* C$_2$H$_7$B$_7$P$_2$ICl (No. 14): DFT (r2SCAN) atomic volume 14.4 Å^3/atom [measured: volume = 13.39 Å³/atom (150 K, diffraction)]
* Fe3InSn2 (P6/mmm): r²SCAN+rVV10 net magnetization 0.00 μB/atom
* Mg4Te3Se (P-4m2), (113) surface: DFT (r2SCAN) surface formation energy 0.48 J/m²
* orthorhombic Fe3B (Pnma): DFT (r2SCAN) atomic volume 9.9 Å^3/atom